DFT results

K1 La1 O6 Sn2 in P4/mmm was studied in CHGNet 0.3.0 (machine-learned potential), where its bulk modulus equals 143 GPa. Within Buckingham (force field), rutile TiO2 is found to have a shear modulus (Hill average) of 116.5 GPa, a Young's modulus (Hill average) of 300.3 GPa, an energy relative to the C2/m structure of -154.3 meV/atom and a Poisson's ratio (Hill average) of 0.289. When it is measured, the shear modulus is 113.1 GPa (rutile), the Young's modulus is 285.1 GPa (Hill average of measured elastic constants) and the Poisson's ratio is 0.28 (rutile). Laves phase CsBi2 in Fd-3m was studied in PBE, where its calculated band gap equals 0.00 eV. When CsBi2 (Fd-3m) is measured, the band gap is 0 eV (a metal, no gap). An atomically thin sheet of Pt1 S1 Se1 was studied in PET-MAD-S 1.6 (machine-learned potential), where its formation energy equals -0.43 eV/atom.